compound, symmetry, system, measured, theory, calculated bandgap energy [eV]
Zr2Ta2NbRu, C2/m, -, -, r²SCAN, 0.00
BiInO3 (bismuth indate), "Pna2_1, No. 33", "biaxially strained by +2.25% in the (100) plane, cell otherwise fixed", -, HSE, 4.19
La4GeTeSe2, I4/mmm, -, -, HSE, 0.00
NaIn2Br3, "C2/m, No. 12", "C2 ordering, 50% unlike pairs", -, CAM-B3LYP, 5.21
AgCuTeO4, "I-4, No. 82", -, -, HSE, 0.00
CaTiSiGeO7, "P1, No. 1", -, -, DD-PBE0, 5.70
HfTa2VO8, "C222, No. 21", -, -, r²SCAN, 0.00
CrNi3Te4, "R3m, No. 160", 120° spiral magnetic order, -, HSE, 0.00
Ba2BiTaO6, R-3, -, "Ba2BiTaO6 (R-3): band gap 3.2 eV (film, 40 nm, optical absorption)", HSE06@PBE, 3.66
C8H6BrN3O2, "P-1, No. 2", -, -, HSE06+D3(BJ), 3.84
Y4S3O4, "Amm2, No. 38", 1.5 GPa, -, HSE, 3.25
Ba3CdO4, Amm2, on the lattice of Ba3PbO4, -, HSE, 1.68
Zn2EuSb2, "P-3m1, No. 164", -, band gap 0.45 eV (295 K), GGA-PBEsol, 0.00
CoCu2Al3, P-3m1, on the lattice of PtCu2Al3, -, HSE, 0.00
Hg3CdS4, "Amm2, No. 38", -, -, HSE, 0.81
Rh3IrAl4, "P4/mmm, No. 123", "biaxially strained by +2% in the (110) plane, cell otherwise fixed", -, TM, 0.00